Computed values

Q: What does GGA-PBEsol give for TaNbP₂ [Imm2] (+3% (100) biaxial strain, out-of-plane dimension fixed)?
A: The lowest optical-branch frequency at the BZ center (negative for an imaginary mode) is 148.9 cm^-1.

Q: What does GGA-PBE give for TiCoSi [P-62m] ((0001) plane strained biaxially by +1%)?
A: The density of states within about 0.2 eV of the Fermi energy is 0.827 states/eV per atom, the energy difference ΔE with respect to the unstrained lattice is 2.470 meV/atom and the average in-plane stress (σ_xx + σ_yy)/2 (tensile > 0) is 2.702 GPa.

Task: estimate the GGA-PBE result for Cd3In [I4/mmm] (at 8 GPa).
Answer: a 4.363 Å, cell parameter along the c axis 8.694 Å, crystallographic density D_x 9.071 g cm⁻³, average distance from each atom to its closest neighbor 3.079 Å and average of the 12 shortest interatomic distances from the In site 3.081 Å

Q: What does GGA-PBEsol give for WMoGe₂Si₂ [P4/mmm]?
A: The a is 3.249 Å, the cell parameter along the c axis is 8.012 Å, the crystallographic density D_x is 9.448 g cm⁻³ and the average distance from each atom to its closest neighbor is 2.625 Å.

Task: estimate the rev-vdW-DF2 result for AlTiGeN [P-6m2].
Answer: average volume per atom 16.5 Å^3/atom

Task: estimate the GGA-PBE result for Co₂RuPdSi₈ [Pmm2].
Answer: ΔH_f -0.36 eV atom⁻¹

Task: estimate the DFT-LDA result for SnZnS2 [P-6m2].
Answer: average volume per atom 25.9 Å^3/atom

Task: estimate the PET-OMat-S (machine-learned potential) result for In5P3As2 [R3m].
Answer: average volume per atom 27.7 Å^3/atom

Task: estimate the SevenNet-0 (machine-learned potential) result for AuScF4 [R-3m].
Answer: average volume per atom 14.0 Å^3/atom

Task: estimate the MACE-MPA-0 (machine-learned potential) result for rock-salt LaAs [Fm-3m] (+1.5% uniaxial strain along [110], other dimensions held) (remark: without LO-TO splitting).
Answer: highest phonon wavenumber at q = 0 (without LO–TO splitting) 121 cm^-1

Task: estimate the GGA-PBE result for IrRhCo₂ [R-3m] (remark: doubtful: it includes the strain energy of another functional's geometry).
Answer: ΔH_f 0.08 eV atom⁻¹

Task: estimate the GGA-PBEsol result for In₄GaPAs₄ [R3m] (-2.4% strain applied along the [0001] axis).
Answer: energy difference ΔE with respect to the unstrained lattice 4.761 meV/atom and stress along the uniaxial loading direction (positive for tension) -2.351 GPa

Task: estimate the r2SCAN meta-GGA result for α-PbO2-type GeO2 [Pbcn].
Answer: bulk modulus B 263 GPa
When it is measured, the bulk modulus is 256 GPa (powder, diamond-anvil X-ray diffraction).

Task: estimate the GGA-PBEsol result for TiTaO4 [Cmmm].
Answer: average volume per atom 11.1 Å^3/atom

Task: estimate the rigid-ion Morse (force field) result for tetragonal ZrO₂ (+1% strain applied along the [110] axis) (remark: doubtful; without LO-TO splitting).
Answer: highest phonon wavenumber at q = 0 (without LO–TO splitting) 911 cm^-1
As measured, unstrained ZrO2 (tetragonal, P42/nmc) has a highest zone-centre phonon of 648 cm⁻¹ (powder, Raman spectroscopy).

Task: estimate the GGA-PBEsol result for Hf₃ZrO₈ [Amm2] ((010) plane strained biaxially by -0.75%).
Answer: average volume per atom 10.8 Å^3/atom